Calculated properties

At the PW91 level, trigonal YAlNAs (P3m1) (remark: doubtful) shows an effective mass of electrons of 0.86 mₑ.
In the lab, InGaP2 (alloy, F-43m) shows an electron mass of 0.092 m_e (film, optically detected cyclotron resonance). At the PBE level, CuAu-ordered InGaP<sub>2</sub> (biaxial ε<sub>∥</sub> = +2%, (001) plane) shows an effective mass of electrons of 0.08 mₑ.